| Crystal | Space group | System | Method | Remark | Volume [Å³/atom] | experiment |
|---|---|---|---|---|---|---|
| Au3Al2 | I4/mmm | - | LDA | - | 15.9 | - |
| ilmenite-type zinc metagermanate | No. 148 | -2.4% equibiaxial strain in (0001) | PET-OMat-S (machine-learned potential) | - | 10.0 | - |
| Ba2AgAuO4 | No. 12 | - | HSE06 | - | 17.9 | - |
| fluorite-type yttrium dihydride | - | - | HISS | - | 11.6 | volume = 11.71 Å³/atom (diffraction) |
| HfTiCSi | No. 31 | - | PBEsol | - | 13.5 | - |
| zinc tin nitride | No. 160 | - | vdW-DF-cx | - | 13.6 | - |
| NbNi4Ga | No. 12 | - | r2SCAN | - | 12.2 | - |
| Na2AsH | I4mm | - | PET-OMAD-S (machine-learned potential) | - | 21.5 | - |
| LiSrCuCl5F | No. 1 | - | SevenNet-0 (machine-learned potential) | - | 22.3 | - |
| Sn2O | No. 164 | - | PBEsol | - | 18.8 | - |
| Ga2In2As3Sb | No. 42 | - | MACE-MPA-0 (machine-learned potential) | - | 28.2 | - |
| indium monotelluride | No. 160 | - | r2SCAN+D3(BJ) | - | 36.0 | InTe (Fm-3m): volume = 29.22 Å³/atom (diffraction) |
| InGaB3As5 | No. 8 | - | PET-MAD-S 1.6 (machine-learned potential) | - | 17.7 | - |
| zinc aluminum selenide | No. 111 | uniaxially strained by -0.75% along [110] | r2SCAN | - | 23.8 | unstrained ZnAl2Se4 (I-4): volume = 23.58 Å³/atom (diffraction) |
| BaMgPF | No. 129 | - | r2SCAN | - | 22.1 | - |
| Cs2CuAuO4 | Amm2 | - | MACE-MPA-0+D3(BJ) (machine-learned potential) | doubtful: it relaxed to a cell whose proportions differ from the given one's by over 8% | 22.7 | - |
| Ge7S5SeTe | No. 160 | - | HSE06 | - | 22.2 | - |
| titanium dioxide | No. 33 | uniaxially strained by -2% along [010] | r2SCAN | - | 24.1 | unstrained TiO2 (P42/mnm): volume = 10.40 Å³/atom (diffraction) |
| NbCu | P4/mmm | - | PBEsol | - | 14.5 | - |
| cotunnite (lead chloride) | No. 62 | at a pressure of 8 GPa | PET-OMAD-S (machine-learned potential) | - | 21.7 | PbCl2 (Pnma) at ambient pressure: volume = 25.91 Å³/atom (diffraction) |
| Sn3Si7 | No. 119 | - | HSE06 | - | 23.9 | - |
| AuMg3Zn2 | Amm2 | - | SOGGA | - | 16.9 | - |
| Zn5SSe4 | No. 160 | - | LDA | - | 21.2 | - |
| CsRbAs2F8 | No. 5 | - | MS0 | - | 20.2 | - |
| M'-yttrium tantalate | No. 13 | -1% equibiaxial strain in (010) | PBEsol | - | 12.0 | unstrained YTaO4 (P2/c): volume = 12.25 Å³/atom (diffraction) |
| Cd2Sn2As2BiSb | No. 5 | - | PBE0 | - | 32.0 | - |
| NaAgPtF6 | No. 149 | - | M06-SX | - | 14.9 | - |
| Cu6As2O6SeS | No. 146 | - | HSE06 | doubtful: it relaxed to a cell whose proportions differ from the given one's by over 8% | 17.3 | - |
| Cs4LiI5 | No. 166 | - | r2SCAN | - | 51.8 | - |
| Rb2Li2TeSe | Imma | +1% uniaxial strain along [001] | PBEsol | - | 28.8 | - |
| Cu3Au-type TiIr3 | - | - | MACE-MPA-0 (machine-learned potential) | - | 14.6 | volume = 14.36 Å³/atom (diffraction) |
| PbMgSnSe3 | No. 44 | - | MACE-MPA-0 (machine-learned potential) | - | 26.6 | - |